Computed values

## chromium iodide (CrI3), 2D sheet
HSE06 results
largest spin moment on one atom: 3.284 μB

## platinum nickel silicide (PtNiSi) in F-43m
PBE results
lowest optical phonon at the zone centre (negative if imaginary): 198.3 cm⁻¹

## ordered Ge0.5Si0.5O2 in P63
PBEsol results
lattice constant a: 5.087 Å
density: 2.743 g/cm³
mean distance to the nearest neighbour: 1.638 Å

## HfSSe, sheet
PBE results
ionization potential: 5.81 eV

## Hf2Ti2S4TeSe3, sheet
r2SCAN results
remark: doubtful
ionization potential: 5.62 eV

## ordered PdSn0.5Ge0.5 in Pmn21, uniaxially strained by -1% along [100]
rVV10 results
volume: 18.9 Å³/atom

## 4H-SiC, ε_biax = -1.5% in the (10-10) plane, all other strains zero
HSE06@PBE results
calculated smallest direct gap: 4.399 eV
expt.: unstrained SiC (3C, F-43m): smallest direct gap 6.0 eV (298 K)

## NaNbO3 in R3m, +2.4% biaxial strain in the (0001) plane, other dimensions held
r2SCAN results
mean distance to the nearest neighbour: 2.016 Å
shortest distance from O to its first shell of neighbours: 1.886 Å
longest distance from O to its first shell of neighbours: 2.159 Å

## Li2Sb2O3Te3 in R3
PBEsol results
lattice constant a: 5.622 Å
lattice constant c: 22.57 Å
density: 5.551 g/cm³
mean distance to the nearest neighbour: 2.346 Å
shortest distance from Te to its first shell of neighbours: 2.946 Å
longest distance from Te to its first shell of neighbours: 3.350 Å

## zirconium tungsten molybdenum sulfide (ZrWMo2S8) in Pmm2, uniaxially strained by +2% along [100]
optB88-vdW results
energy relative to the unstrained cell: 4.045 meV/atom
uniaxial stress, positive in tension: 3.183 GPa

## δ-MoN in P63mc, +1.6% equibiaxial strain in (0001)
PET-OMat-S (machine-learned potential) results
volume: 10.3 Å³/atom
expt.: unstrained MoN (P63mc): volume 10.01 Å³/atom (diffraction)

## SrMnSbF in P4/nmm, +3% uniaxial strain along [001], other dimensions held
PET-OMat-S (machine-learned potential) results
remark: doubtful: it relaxed to a cell whose proportions differ from the given one's by over 8%
energy relative to the unstrained cell: 2.435 meV/atom
uniaxial stress, positive in tension: 0.767 GPa

## strontium indium niobium oxide (Sr2InNbO6) in P4/mmm
PBEsol results
formation energy: -2.64 eV/atom

## intermetallic Pt3IrAl4 in R3, uniaxially strained by +2% along [0001]
PBEsol results
volume: 14.4 Å³/atom

## technetium oxide (TcO2) in P42/mnm
optB86b-vdW results
volume: 10.6 Å³/atom

## berlinite (AlPO4), external pressure of 15 GPa
PBE results
hole mass (harmonic mean over directions): 3.216 m_e

## titanium sulfide (TiS2) in P-3m1
LDA (VWN) results
density of states within about 0.2 eV of the Fermi level: 0.209 states/eV per atom
mean Fermi velocity: 3.590 10⁵ m/s

## NbTaLiNaO6 in C2
PBE results
density: 4.964 g/cm³
mean distance to the nearest neighbour: 2.004 Å
lattice constant a: 5.179 Å
lattice constant b: 9.744 Å
lattice constant c: 5.373 Å
β of the conventional cell: 99.45 °

## Ga7P2As5 in R3m
r2SCAN results
calculated smallest direct gap: 1.242 eV

## MgZnO2 in R-3m, -2% biaxial strain in the (0001) plane
PBE results
calculated smallest direct gap: 2.147 eV
expt.: MgZnO2 (alloy, P63mc): band gap 4.5 eV (film)

## D03 GaFe3
RPBE results
density of states within about 0.2 eV of the Fermi level: 1.071 states/eV per atom
mean Fermi velocity: 2.568 10⁵ m/s
spin polarisation near the Fermi level: -54.13 %
largest spin moment on one atom: 2.457 μB
expt.: ordered moment 2.18 μB (for Fe, 298 K, site D)

## lanthanum tantalum oxide (LaTaO4) in P-4m2
WC results
remark: doubtful: it includes the strain energy of another functional's geometry
formation energy: -3.07 eV/atom

## titanium cobalt silicide (Ti3CoSi4) in Pm
MACE-MPA-0 (machine-learned potential) results
bulk modulus: 145 GPa

## gallium selenide (GaSe) in I4/mcm, uniaxially strained by +1.2% along [110]
PBEsol results
volume: 22.4 Å³/atom
expt.: unstrained GaSe (P63/mmc): volume 24.24 Å³/atom (diffraction)